formula & symmetry & case & experimental value & method & remark & result \\
\hline
α-silicon nitride & - & +3% biaxial strain in the (11-20) plane & Si3N4 (amorphous): electron mass = 0.5 m_e (film, approximate value) & PBEsol & - & electron effective mass 0.46 m_0 \\
VFe5Sn2Ge2 & Cm, no. 8 & - & - & RPBE & doubtful: it includes the strain energy of another functional's geometry & formation energy -0.02 eV/atom \\
La2RuAlO6 & P4/mmm & - & - & PET-OMat-S (machine-learned potential) & - & minimum optical phonon frequency ω_min at the Γ point (imaginary modes negative) -69.83 cm^-1 \\
Ge5C & P2/m, no. 10 & - & - & PBEsol & - & mean atomic volume 18.9 Å^3/atom \\
hafnium titanate & P2_1, no. 4 & - & HfTiO4 (orthorhombic alpha-PbO2 type, disordered, Pbcn): formation enthalpy = -2034 kJ/mol (powder, 298 K, oxide-melt solution calorimetry with tabulated oxide enthalpies) & MACE-MPA-0 (machine-learned potential) & - & formation energy -3.38 eV/atom \\
ZrPtSi2 & Pmc2_1, no. 26 & - & - & WC & doubtful: it includes the strain energy of another functional's geometry & formation energy -0.64 eV/atom \\
Hf2Zr2CN3 & R-3m, no. 166 & +3% biaxial strain in the (0001) plane, other dimensions held & - & PBE & - & mean nearest-neighbour (NN) spacing 2.313 Å; shortest center-to-vertex distance in the C coordination polyhedron 2.337 Å; longest C bond length in the first coordination shell 2.337 Å \\
perovskite-type LaRh3B & - & +0.75% uniaxial strain along [001] & unstrained LaRh3B (Pm-3m): band gap = 0 eV (a metal, no gap) & PBEsol & - & calculated E_gap 0.00 eV \\